Q: What does SevenNet-l3i5 (machine-learned potential) give for IrGaGe (F-43m, #216)?
A: The lowest optical-branch frequency at the BZ center (negative for an imaginary mode) is 139.6 cm⁻¹.

Q: What does r2SCAN+D3(BJ)-ATM give for RbSiH2 (C2, #5)?
A: The lowest optical-branch frequency at the BZ center (negative for an imaginary mode) is 59.14 cm⁻¹, the mean electronic dielectric constant ε∞ is 3.239 and the long-wavelength refractive index n∞ averaged over polarisation directions is 1.800.

When unstrained C (Fd-3m) is measured, the volume is 5.67 Å³/atom (313 K, diffraction).
Q: What does vdW-DF-C09 give for carbon (R-3m, #166) (+1.2% uniaxial strain along [0001])?
A: The mean atomic volume is 8.8 Å^3/atom.

Q: What does GGA-PBEsol give for SbPSe (Immm) (remark: without LO-TO splitting)?
A: The maximum zone-center phonon frequency (no LO-TO splitting) is 484 cm⁻¹.

Task: estimate the r²SCAN result for BeMgCd2Te4 (P-42m, #111).
Answer: hole effective mass mh* harmonically averaged over directions 0.341 m0, maximum zone-centre phonon frequency ω_max of the modelled cell 388.3 cm⁻¹ and E_mix (ref. BeCd3Te4 and BeMg3Te4, both P-43m) -0.100 meV/atom

Task: estimate the GGA-PBEsol result for Hf2InB2 (Cmmm) (on the lattice of Ti2InB2).
Answer: resistivity ρ at 300 K 12.9 μΩ·cm

Q: What does GFN1-xTB (tight binding) give for Be4CdTe5 (I-4m2) (-1.6% uniaxial strain along [001])?
A: The strain energy is 1.586 meV/atom and the σ_uniaxial (tensile > 0) is -1.328 GPa.

Q: What does rVV10 give for gamma-gallium monoselenide (+2% uniaxial strain along [1-100])?
A: The lowest optical-branch frequency at the BZ center (negative for an imaginary mode) is 54.00 cm⁻¹.

When KTaO3 (phase not stated) is measured, the highest zone-centre phonon is 837 cm⁻¹ (12 K, LO4 mode, infrared).
Task: estimate the GGA-PBEsol result for potassium metatantalate (Cmmm, #65) (remark: without LO-TO splitting).
Answer: maximum zone-center phonon frequency (no LO-TO splitting) 812 cm⁻¹

Q: What does r²SCAN give for Hf2MnRh (P4/mmm, #123) (remark: without LO-TO splitting)?
A: The maximum zone-center phonon frequency (no LO-TO splitting) is 262 cm⁻¹.

Q: What does HSE06 give for BiGaO3 (Pcca, #54) (-0.75% biaxial strain in the (010) plane)?
A: The theoretical smallest valence-to-conduction band gap at the same k-point is 3.200 eV.

Q: What does GGA-PBEsol give for potassium lanthanum sulfide (R-3m, #166) (+3% uniaxial strain along [1-100]) (remark: without LO-TO splitting)?
A: The maximum zone-center phonon frequency (no LO-TO splitting) is 234 cm⁻¹.

Task: estimate the HSE06 result for FePt2Hg (P4/mmm).
Answer: lowest optical-branch frequency at the BZ center (negative for an imaginary mode) 58.74 cm⁻¹

Q: What does GGA-PBEsol give for KPbF3 (Pmmn, #59)?
A: The mean electronic dielectric constant ε∞ is 2.556 and the long-wavelength refractive index n∞ averaged over polarisation directions is 1.599.

In experiments on unstrained FeO2 (P1), the volume is 14.21 Å³/atom (diffraction).
Task: estimate the r²SCAN result for iron dioxide (P4_2nm, #102) (+1.6% uniaxial strain along [100]).
Answer: mean atomic volume 8.8 Å^3/atom

Q: What does GGA-PBEsol give for TiNiIn (P6_3/mmc, #194)?
A: The mean atomic volume is 15.3 Å^3/atom.

Q: What does GGA-PBEsol give for Mn4Pd4Ge (I4/mmm, #139) (on the lattice of Ag4Pd4Ge) (remark: without LO-TO splitting)?
A: The maximum zone-center phonon frequency (no LO-TO splitting) is 217 cm⁻¹.

Q: What does MACE-MPA-0 (machine-learned potential) give for Pt3Ag2Cu (P-3m1, #164) (remark: without LO-TO splitting)?
A: The maximum zone-center phonon frequency (no LO-TO splitting) is 214 cm⁻¹.

Task: estimate the r2SCAN+D3(BJ)-ATM result for YMoO3 (Pnma, #62) (+1.2% uniaxial strain along [001]) (remark: not the ground state).
Answer: largest local magnetic moment (spin contribution) 1.905 Bohr magnetons

Task: estimate the PET-OMat-S (machine-learned potential) result for Pt2NiCuAl2 (R3m, #160) (+2.25% shear strain between [1-100] and [11-20]) (remark: without LO-TO splitting).
Answer: maximum zone-center phonon frequency (no LO-TO splitting) 315 cm⁻¹

Q: What does LDA give for Al5P2Sb3 (R3m) (remark: doubtful: the gap is so narrow that the bands may be inverted)?
A: The average electron effective mass is 0.13 m0.

Task: estimate the r²SCAN result for Ba4SnSiS8 (Pm, #6).
Answer: formation energy per atom -1.80 eV atom⁻¹

Task: estimate the GGA-PBEsol result for ordered ScAl0.5In0.5 (Fm-3m, #225).
Answer: N(E) within ~0.2 eV of EF 0.503 states/eV per atom and average band velocity magnitude at EF 2.798 10⁵ m/s

Task: estimate the PET-OMat-S (machine-learned potential) result for PbCd4S3Se2 (C2/m, #12).
Answer: lowest optical-branch frequency at the BZ center (negative for an imaginary mode) 29.16 cm⁻¹